Simulation summary

* Zn6As3Br2Cl [I212121]: r2SCAN heat of formation -0.55 eV per atom
* Al1 In1 O3 [P6$_3$/mmc]: r2SCAN heat of formation -2.52 eV per atom
* RbLuZr2O6 [R-3]: r2SCAN heat of formation -3.38 eV per atom
* cryolite-type Na$_3$ScF$_6$: r2SCAN+rVV10 heat of formation -3.55 eV per atom
* Ca4 Ni1 P8 Sn8 [R$\bar{3}$m]: r2SCAN heat of formation -0.52 eV per atom
* CsCl-type ZrRu: r2SCAN heat of formation -0.72 eV per atom; vs measured: formation enthalpy -137 kJ/mol (calorimetry)
* Al32 As31 I1 [P$\bar{4}$3m]: r2SCANh heat of formation -0.59 eV per atom
* Cr2 Cu1 O7 [P2$_1$]: r2SCAN+U+rVV10 heat of formation -1.37 eV per atom
* Hf3 Ru5 Ti1 Y1 [R3m]: r2SCAN heat of formation -0.71 eV per atom
* N40 Si8 Ta27 W1 Zn1 [R3m]: r2SCAN heat of formation -1.24 eV per atom
* H1 Mg1 P1 [C2]: HSE06 heat of formation -0.44 eV per atom
* Nb2 O8 Rb1 Ta1 [Cmmm]: r2SCAN+rVV10 heat of formation -2.92 eV per atom
* Al4 Pt1 Ru3 [Pmmm]: r2SCAN heat of formation -0.88 eV per atom
* Cd4 Mg3 Se16 Sn1 Zn8 [P$\bar{4}$m2]: HSEsol heat of formation -0.85 eV per atom
* K5Mo2O8(OH)·H2O [P21/m]: r2SCAN heat of formation -1.96 eV per atom
* AgNiCo4S8 [F-43m]: r2SCAN heat of formation -0.46 eV per atom
* Cl9 Cu2 H4 Li2 Mg2 P1 [P1]: r2SCAN heat of formation -1.24 eV per atom
* As1 S2 Tl1 Zr2 [R$\bar{3}$m]: r2SCAN heat of formation -1.31 eV per atom
* Ir1 K7 O24 Ta7 Y1 [P1]: r2SCANh heat of formation -2.84 eV per atom
* Be2 F6 Mg1 [P4$_3$2$_1$2]: r2SCAN heat of formation -3.54 eV per atom
* ScAl7O12 [Pc]: r2SCAN heat of formation -3.33 eV per atom
* Li1 O3 Sb1 [Pnna]: r2SCAN heat of formation -1.85 eV per atom
* ZnAl2Te2Se2 [C2]: r2SCAN+rVV10 heat of formation -0.74 eV per atom
* B1 C1 P1 Si1 [Pmn2$_1$]: r2SCAN+rVV10 heat of formation -0.33 eV per atom
* Cu16 Gd7 O32 Ta1 [P1]: r2SCAN+U heat of formation -1.84 eV per atom
* pyrochlore Bi$_2$Ti$_2$O$_7$: r2SCAN heat of formation -2.38 eV per atom
* Sc2Hf8Sn2N9 [P4/mmm]: r2SCAN heat of formation -1.64 eV per atom
* Pt2CuIn [P4/mmm]: r2SCAN heat of formation -0.43 eV per atom
* Al2 B4 Mn3 [Immm]: r2SCAN heat of formation -0.31 eV per atom
* Ba1 S1 [Pm$\bar{3}$m]: r2SCAN heat of formation -2.24 eV per atom; vs measured: Ba1 S1 (NaCl type, Fm-3m): formation enthalpy -443.5 kJ/mol, or -2.298 eV/atom (298 K)
* Mn5 O13 Sr5 [P4/m]: r2SCAN+U heat of formation -2.59 eV per atom
* Mo2 Ni1 Pt3 [Pmmm]: r2SCAN heat of formation -0.29 eV per atom